Simulation summary

tetragonal ZrCd (P4/nmm, no. 129) | the RPA on formation and cohesion (on PBEsol's orbitals) (remark: from hcp Zr) | RPA formation energy -0.14 eV atom⁻¹
rhombohedral Li8SnSi (R3m, no. 160) | the RPA on formation and cohesion (on r2SCAN's orbitals) (remark: from white Sn) | RPA formation energy -0.28 eV atom⁻¹
Heusler Pd2ZrAl (Fm-3m) | the RPA on formation and cohesion (on PBEsol's orbitals) (remark: from hcp Zr) | RPA formation energy -0.84 eV atom⁻¹
tetragonal TiAl2 (I41/amd, no. 141) | the RPA on formation and cohesion (on PBEsol's orbitals) (remark: from hcp Ti) | RPA formation energy -0.43 eV atom⁻¹
zincblende boron monophosphide | the RPA on formation and cohesion (on PBE's orbitals) | RPA formation energy -0.51 eV atom⁻¹ | cohesive energy E_coh from ACFDT-RPA 4.96 eV atom⁻¹; vs lab value: formation enthalpy -115.5 kJ/mol (298 K, fluorine combustion calorimetry), cohesive energy 984 kJ/mol (heats of formation)
orthorhombic YPtGe (Cmc21, no. 36) | the RPA on formation and cohesion (on PBEsol's orbitals) | RPA formation energy -1.16 eV atom⁻¹
tetragonal CsSn2Br5 (I4/mcm, no. 140) | the RPA on formation and cohesion (on PBEsol's orbitals) (remark: from white Sn) | RPA formation energy -1.21 eV atom⁻¹
orthorhombic BaSn (Cmcm, no. 63) | the RPA on formation and cohesion (on PBEsol's orbitals) (remark: from white Sn) | RPA formation energy -0.82 eV atom⁻¹
cubic Ni2CuSn (Fm-3m, no. 225) | the RPA on formation and cohesion (on PBEsol's orbitals) (remark: from white Sn) | RPA formation energy -0.18 eV atom⁻¹
hexagonal Pd2InGa (P63/mmc, no. 194) | the RPA on formation and cohesion (on PBEsol's orbitals) (remark: from fcc In) | RPA formation energy -0.61 eV atom⁻¹
orthorhombic ClF5 (chlorine(V) fluoride) (Cmc21, no. 36) | the RPA on formation and cohesion (on PBEsol's orbitals) | RPA formation energy -0.36 eV atom⁻¹ | cohesive energy E_coh from ACFDT-RPA 1.03 eV atom⁻¹
L21 ScNi2Ga | the RPA on formation and cohesion (on PBEsol's orbitals) | RPA formation energy -0.59 eV atom⁻¹
cubic Ca2Si (dicalcium silicide) (Fm-3m, no. 225) | the RPA on formation and cohesion (on PBEsol's orbitals) | RPA formation energy -0.48 eV atom⁻¹ | cohesive energy E_coh from ACFDT-RPA 2.94 eV atom⁻¹; vs lab value: Ca2Si (Pnma): formation enthalpy -168 kJ/mol, or -0.5804 eV/atom (powder, 298 K, Knudsen effusion mass spectrometry and microbalance)
hexagonal IrTe (P63/mmc, no. 194) | the RPA on formation and cohesion (on PBEsol's orbitals) | RPA formation energy 0.10 eV atom⁻¹
B2 ScCd (Pm-3m, no. 221) | the RPA on formation and cohesion (on PBEsol's orbitals) | RPA formation energy -0.33 eV atom⁻¹ | cohesive energy E_coh from ACFDT-RPA 2.61 eV atom⁻¹
PdRhTe2 (P-3m1) | the RPA on formation and cohesion (on PBEsol's orbitals) | RPA formation energy -0.35 eV atom⁻¹ | cohesive energy E_coh from ACFDT-RPA 3.66 eV atom⁻¹